Simulation summary

[DFT (PBEsol)] NiFeMn (Imm2), (001) plane strained biaxially by -2.4% (remark: doubtful: the average over energy may be far from the value at the Fermi level itself, and can even change the other way): near-Fermi-level density of states (DOS, window half-width ≈ 0.2 eV) = 1.440 states/eV per atom
[MACE-MPA-0 (machine-learned potential)] ordered Si0.5Ge0.5 (R-3m), ε_biax = -1.5% in the (11-20) plane, all other strains zero (remark: without LO-TO splitting): maximum zone-center phonon frequency (no LO-TO splitting) = 428 1/cm; vs experiment: Si0.5Ge0.5 (diamond-type random alloy, Fd-3m): highest zone-centre phonon = 490 cm⁻¹ (film, 300 K, Raman scattering)
[DFT (PBE)] Co6Fe6Mn5Y2 (R-3m): net magnetization = 0.87 Bohr magnetons per atom
[DFT (PBEsol)] ordered BaTi0.5Zr0.5O3 (P4mm): lowest ω_opt(Γ) (< 0 if imaginary) = 90.01 1/cm, ⟨ε∞⟩ = 5.364, zero-frequency electronic refractive index (directional average) = 2.316, birefringence Δn (ne − no) = -0.089
[PBE0@PBE] MgCaF4 (P4/mmm), (100) plane strained biaxially by +2%: computed band gap Eg = 8.96 eV
[DFT (PBEsol)] Al2BaB2O7 (R32), (0001) plane strained biaxially by -3%: lattice strain perpendicular to the (0001) planes = 3.654 %
[DFT (PBE)] ordered Sn0.5Si1.5GeC (Pm), (010) plane strained biaxially by +1.6%: near-Fermi-level density of states (DOS, window half-width ≈ 0.2 eV) = 0.063 states/eV per atom
[DFT-LDA] beta′-ZnAu: mean atomic volume = 14.8 Å^3/atom; vs experiment: volume = 16.23 Å³/atom (diffraction)
[DFT (PBE)] HfTiN (Pmn21), +1.2% uniaxial strain along [010]: mean atomic volume = 14.0 Å^3/atom
[DFT (PBE)] WMo (Cmmm), +1.6% uniaxial strain along [001]: a-axis lattice constant = 3.161 Å, unit-cell parameter b = 4.463 Å, c lattice constant = 4.554 Å, mass per unit volume = 14.46 g/cm³, nearest-neighbor distance averaged over all atoms = 2.735 Å, minimum distance from Mo to its nearest neighbors = 2.735 Å
[DFT (PBE)] Ni3AgCu2Sn2 (Pmm2), +1.2% biaxial strain in the (001) plane: a-axis lattice constant = 4.407 Å, unit-cell parameter b = 5.789 Å, c lattice constant = 4.593 Å, mass per unit volume = 9.189 g/cm³, nearest-neighbor distance averaged over all atoms = 2.648 Å, minimum distance from Cu to its nearest neighbors = 2.658 Å
[PET-OMAD-S+D3(BJ) (machine-learned potential)] ordered W0.75Mo0.25S0.75Se1.25 (Cm), ε_biax = +1.6% in the (100) plane, all other strains zero: E_strain = 7.877 meV/atom, mean in-plane normal stress in the tension-positive convention = 4.275 GPa
[HSE06@PBE] GeSi2O6 (C2), (001) plane strained biaxially by +2.4%: computed band gap Eg = 6.40 eV
[rev-vdW-DF2] AlB3N4 (Imm2), at 6 GPa (remark: doubtful): reciprocal of the direction-averaged inverse hole effective mass = 1.114 m₀
[PBE+U] NiLaBaO4 (Cmcm): largest single-site spin moment (m_max) = 1.470 μB
[MACE-MPA-0+D3(BJ) (machine-learned potential)] Ga3As2Sb (Pm): VRH shear modulus G = 29.44 GPa, Young's modulus (Voigt–Reuss–Hill average) = 76.20 GPa, Hill-averaged Poisson ratio = 0.294, Vickers hardness predicted by an empirical model = 4.445 GPa, polycrystalline longitudinal elastic wave velocity vl = 4.326 km/s, polycrystalline shear wave velocity = 2.336 km/s
[SevenNet-0 (machine-learned potential)] SnGeSi10 (Cm), +2.4% biaxial strain in the (001) plane, other dimensions held: E_strain = 13.37 meV/atom, mean in-plane normal stress in the tension-positive convention = 3.893 GPa
[rev-vdW-DF2] WMoO6 (P21/m), -1.5% biaxial strain in the (001) plane: E_strain = 5.843 meV/atom, mean in-plane normal stress in the tension-positive convention = -4.876 GPa
[DFT (PBEsol)] PdNi3Ge4 (Pm): a-axis lattice constant = 5.425 Å, unit-cell parameter b = 3.470 Å, c lattice constant = 5.875 Å, mass per unit volume = 8.604 g/cm³, nearest-neighbor distance averaged over all atoms = 2.363 Å, cell angle beta (conventional cell) = 90.22 degrees
[PBE+D4+SOC] ordered Mg0.5Cd0.5Cl2, 2D form, +4% in-plane uniaxial strain perpendicular to the shortest lattice vector: computed band gap Eg = 4.22 eV
[PW91] Sn2AuPd5 (Amm2): near-Fermi-level density of states (DOS, window half-width ≈ 0.2 eV) = 0.374 states/eV per atom
[PBE+D3(BJ)] aluminium thiophosphate (P-42c): lowest ω_opt(Γ) (< 0 if imaginary) = 69.14 1/cm
[DFT-LDA] InBP2 (R3m): Debye temperature ΘD from the average sound velocity = 403.7 K
[DFT (r2SCAN)] ordered SnPbSe0.5Te1.5 (Pm): effective mass of electrons = 0.19 m₀